According to PBEsol, ordered Sc₀.₅Al₀.₅N [#160] (+1.6% [11̄00] uniaxial strain) has a lattice parameter a of 3.283 Å, a length of lattice vector c of 16.13 Å, a D_calc of 3.343 g/cm³, an average nearest-neighbor distance of 1.949 Å, a distance from aluminum to the closest atom in its first coordination shell of 1.896 Å and a longest Al–neighbour distance in the first coordination sphere of 1.987 Å.

At the PBEsol on HSE06 bands with spin–orbit coupling level, AlGaN2 [P-4m2] shows an electron mobility (directional average, 300 K) of 1096 cm²/Vs, an electron mobility in the ab plane at room temperature of 1099 cm²/Vs, a μe along c at room temperature of 1090 cm²/Vs, a directionally averaged hole mobility at room temperature of 44.47 cm²/Vs, a basal-plane hole mobility at room temperature of 50.42 cm²/Vs and a 300 K hole mobility along the crystallographic c axis of 32.57 cm²/Vs. In experiments on Al0.5Ga0.5N (alloy, P63mc), the electron mobility is 33.6 cm²/(V s) (film, doped, 1.4e+18 carriers per cm³, 295 K, Hall mobility, van der Pauw Hall effect) and the electron mobility is 74 cm²/(V s) (film, 4.4e+18 carriers per cm³, n-type, Si-In co-doped). In experiments on Al0.5Ga0.5N (alloy, wurtzite, P63mc), the hole mobility is 2.7 cm²/(V s) (film, 2.2e+17 carriers per cm³, p-type, Mg-doped, on AlN/sapphire template).

According to r2SCAN, fcc La [Fm-3m] has a V/N of 37 Å^3/atom. When it is measured, the volume is 37.13 Å³/atom (diffraction).

At the PBEsol level, Cd2SSe [P-4m2] (-2.4% biaxial strain in the (001) plane, other dimensions held) shows an electron effective mass of 0.08 mₑ.

According to PBEsol, ordered Rb₀.₅Na₀.₅Br [#123] has a D_calc of 3.243 g/cm³, an average nearest-neighbor distance of 3.248 Å, an avg. distance from Na to its 6 NNs of 3.250 Å and an avg. distance from Rb to its 6 NNs of 3.250 Å.

At the r2SCAN level, ordered Hf₀.₅Zr₀.₅WN₂ [#119] shows a V/N of 11 Å^3/atom.

At the LDA level, CaCd₂P₂ [#164] (with the lattice vectors of CaZn₂P₂) shows a calculated minimum vertical band gap of 0.877 eV.

According to PBEsol, AlB2-type ZrB2 [P6/mmm] has a V/N of 10 Å^3/atom. Experimentally, it has a volume of 10.18 Å³/atom (diffraction).

At the PBEsol on HSE06 bands with spin–orbit coupling level, NaYSe₂ [#166] ((0001) plane strained biaxially by -0.8%) shows an electron mobility (directional average, 300 K) of 39.53 cm²/Vs, an electron mobility at room temperature averaged over directions in the strained plane of 43.32 cm²/Vs, a 300 K electron mobility, perpendicular to the plane of strain of 31.97 cm²/Vs, a directionally averaged hole mobility at room temperature of 35.78 cm²/Vs, a ⟨μh⟩ in the strained plane (300 K) of 48.32 cm²/Vs and a hole mobility μh normal to the plane of strain at room temperature of 10.71 cm²/Vs.

At the MACE-MPA-0 (machine-learned potential) level, MoRhCo₂ [#123] shows a formation enthalpy of 0.0 eV atom⁻¹.

At the r2SCAN level, Lu [#194] shows a K0 of 47 GPa. As measured, it has a bulk modulus of 47.6 GPa (CRC handbook value).

According to WC, RhCu [Pmmn] has a DOS near EF (about ±0.2 eV) of 1.317 states/eV per atom and a ⟨vF⟩ of 2.413 10⁵ m/s.